{"formula": "TeO3", "sg": "R-3c", "lab value": "band gap = 3.25 eV (VF3-type rhombohedral (phase I, beta-TeO3), powder)", "xc": "r2SCAN meta-GGA", "bandgap at 300 K computed with the r²SCAN functional [eV]": 1.36}